{"compound": "Ta3RhCo4Ir4", "space_group": "P2/m", "method": "PET-OMat-S (machine-learned potential)", "energy of formation [eV per atom]": -0.48}
{"compound": "Cr2Cu2SbS6", "space_group": "C2/m", "system": "UUD spin structure", "method": "HSE06 hybrid DFT", "net moment [μB per atom]": 0.11}
{"compound": "Ge2TeSe6", "space_group": "C2/m", "method": "HSE06 hybrid DFT", "density of states within about 0.2 eV of the Fermi level [states/eV per atom]": 0.070}
{"compound": "SrNiRuGe2", "space_group": "I-4m2", "system": "biaxially strained by +1.6% in the (100) plane", "method": "r2SCAN meta-GGA", "calculated band gap [eV]": 0.00}
{"compound": "YFeO3", "space_group": "R-3c", "method": "r2SCAN meta-GGA", "volume [Å³ per atom]": 11.4, "lab value": "YFeO3 (Pnma): volume 11.19 Å³/atom (diffraction)"}
{"compound": "IrCu2Ni", "space_group": "I4/mmm", "system": "(100) plane strained biaxially by -2.4%, remaining dimensions unchanged", "method": "DFT (PBEsol)", "density of states within about 0.2 eV of the Fermi level [states/eV per atom]": 1.522, "mean Fermi velocity [10⁵ m/s]": 1.850, "spin polarisation near the Fermi level [%]": -25.95, "largest spin moment on one atom [μB]": 0.302, "energy relative to the unstrained cell [meV/atom]": 22.12, "mean in-plane stress, positive in tension [GPa]": -12.93}
{"compound": "PdAl2", "space_group": "Fm-3m", "system": "at 8 gigapascals", "method": "HISS+SOC", "volume [Å³ per atom]": 16.1}
{"compound": "Cu2HgGeSeTe3", "space_group": "Cm", "system": "biaxially strained by +2.4% in the (001) plane", "method": "WC", "density of states within about 0.2 eV of the Fermi level [states/eV per atom]": 0.067}